First-principles data

Task: estimate the PBEsol result for Zn₂Ni₃Si (R-3m).
Answer: formation energy from the elements -0.34 eV/atom

Q: What does r2SCAN+SOC give for La₂Zn₂AsP (C2/m) (remark: doubtful: it includes the strain energy of another functional's geometry)?
A: The mixing energy relative to LaZnAs and LaZnP in the P63/mmc structure is 3.292 meV atom⁻¹.

Q: What does PET-OMat-S+D3(BJ) (machine-learned potential) give for Sc₂SbAsO₆ (R3m) (under biaxial strain of +1.6% in the (10-10) plane)?
A: The volume is 15.0 Å3/atom.

Q: What does PET-OMat-S (machine-learned potential) give for chalcopyrite copper gallium telluride (I-42d) (uniaxial [100] strain of +1%) (remark: without LO-TO splitting)?
A: The highest phonon wavenumber at q = 0 (without LO–TO splitting) is 194 1/cm.

Task: estimate the LDA result for Zr2TiSe6 (C2/m) (remark: doubtful: it includes the strain energy of another functional's geometry).
Answer: formation energy from the elements -1.23 eV/atom

Task: estimate the PET-OMat-S (machine-learned potential) result for HgZn₄S₄Se (Imm2).
Answer: formation energy from the elements -0.65 eV/atom

Q: What does r2SCAN+D4 give for Ba₄P₂IBr (P2/m) (remark: doubtful)?
A: The directional harmonic mean hole mass ⟨1/m_h*⟩⁻¹ is 1.614 m_e.

Task: estimate the PBEsol result for Ca₃SiS (Imma).
Answer: volume 27.4 Å3/atom

Q: What does r2SCAN give for HfSnO₄ (I-4m2)?
A: The a-axis length is 3.959 Å, the c-axis length is 10.58 Å, the ρ is 7.230 g cm⁻³, the avg. NN distance r_NN is 2.048 Å, the shortest center-to-vertex distance in the Hf coordination polyhedron is 2.052 Å and the distance from hafnium to the furthest atom in its first coordination sphere is 2.132 Å.

Task: estimate the LDA result for PbCd₂S₂Se (Cmc2₁).
Answer: volume 27.7 Å3/atom

Task: estimate the HSE06 result for YLuPdZnO6 (R3).
Answer: volume 11.7 Å3/atom

Q: What does MS0 give for TaVN₂ (P-6)?
A: The formation energy from the elements is -1.10 eV/atom.

Q: What does PBEsol give for KRb2YI6 (R-3)?
A: The volume is 47.3 Å3/atom.

Q: What does Stillinger-Weber (force field) give for Cd₂Zn₃SSe₄ (R3m)?
A: The Voigt–Reuss–Hill shear modulus is 32.46 GPa, the Young's modulus (Voigt–Reuss–Hill average) is 83.31 GPa, the elastic constant C11 is 115.9 GPa, the elastic constant C12 is 43.48 GPa, the elastic constant C13 is 37.77 GPa and the elastic constant C33 is 107.8 GPa.

Q: What does r2SCAN+D3(BJ) give for indium monotelluride (R3m) (under biaxial strain of -1.5% in the (0001) plane)?
A: The wavenumber of the lowest-lying optical phonon at the Brillouin zone centre (negative if imaginary) is 34.35 1/cm.

Task: estimate the r2SCAN result for Cu₂GaSi (P4/mmm).
Answer: density of states within about 0.2 eV of the Fermi energy 0.316 states/eV per atom, isotropically averaged Drude plasma energy 9.249 eV, basal-plane Drude plasma energy ħω_p 9.768 eV, unscreened plasma frequency along c 8.111 eV, ⟨ρλ⟩ (orientational average) 6.976 10⁻¹⁶ Ω m² and ρλ perpendicular to the c-axis 6.228 10⁻¹⁶ Ω m²

Q: What does r2SCAN give for Mg₃ZnSTe₃ (Pmm2)?
A: The CBM effective mass is 0.22 m_e.

Task: estimate the PBEsol result for MgCd₄S₂Se₃ (Imm2) (under biaxial strain of -3% in the (001) plane).
Answer: volume 25.8 Å3/atom

Task: estimate the r2SCAN result for AgLaSn (P4/nmm).
Answer: density of states within about 0.2 eV of the Fermi energy 0.287 states/eV per atom, isotropically averaged Drude plasma energy 2.156 eV, basal-plane Drude plasma energy ħω_p 2.436 eV, unscreened plasma frequency along c 1.439 eV, ⟨ρλ⟩ (orientational average) 48.30 10⁻¹⁶ Ω m² and ρλ perpendicular to the c-axis 41.54 10⁻¹⁶ Ω m²

Q: What does optB88-vdW give for MoIr₄Al₅ (P4/mmm) (remark: doubtful: it includes the strain energy of another functional's geometry)?
A: The formation energy from the elements is -0.77 eV/atom.

Q: What does r2SCAN give for Ba₂As (Fm-3m)?
A: The volume is 40.3 Å3/atom.
In experiments on Ba2As (I4/mmm), the volume is 38.07 Å³/atom (diffraction).

Task: estimate the MACE-MPA-0 (machine-learned potential) result for SrCaAg₂Ni₂Si₄ (C222) (remark: without LO-TO splitting).
Answer: highest phonon wavenumber at q = 0 (without LO–TO splitting) 367 1/cm

Q: What does MS-PBEl give for Ti2SiN (R-3m)?
A: The computed VBM–CBM gap is 0.00 eV.

Task: estimate the LDA (VWN) result for MoNi₃Zn₂ (P4/mmm).
Answer: computed VBM–CBM gap 0.00 eV

Task: estimate the LDA result for BaNiZnF₆ (P312).
Answer: volume 14.4 Å3/atom

Q: What does PET-OMat-S (machine-learned potential) give for RbYO₂ (P6₃/mmc)?
A: The volume is 17.4 Å3/atom.

Q: What does PBEsol give for Sr2Ca2MgCdAs2Sb2 (Cm)?
A: The formation energy from the elements is -0.97 eV/atom.

Q: What does MACE-MPA-0 (machine-learned potential) give for Cs4Ag2CuAuTe4 (Imm2)?
A: The transverse sound velocity v_t of the polycrystalline aggregate is 1.520 km s⁻¹ and the θ_D from the mean sound velocity is 150.0 K.

Task: estimate the MACE-MPA-0 (machine-learned potential) result for EuY₂O₄I (P4/mmm) (in the unit cell of EuSb₂O₄I) (remark: without LO-TO splitting).
Answer: highest phonon wavenumber at q = 0 (without LO–TO splitting) 517 1/cm

Q: What does PBEsol give for ZnInGaTe4 (I-4) (remark: doubtful)?
A: The ε(0) is 14.1.

Task: estimate the HSE06 result for KNaLiSb (R3m).
Answer: computed VBM–CBM gap 0.75 eV

Task: estimate the LDA result for ScCuS2 (R-3m) (remark: without LO-TO splitting).
Answer: highest phonon wavenumber at q = 0 (without LO–TO splitting) 462 1/cm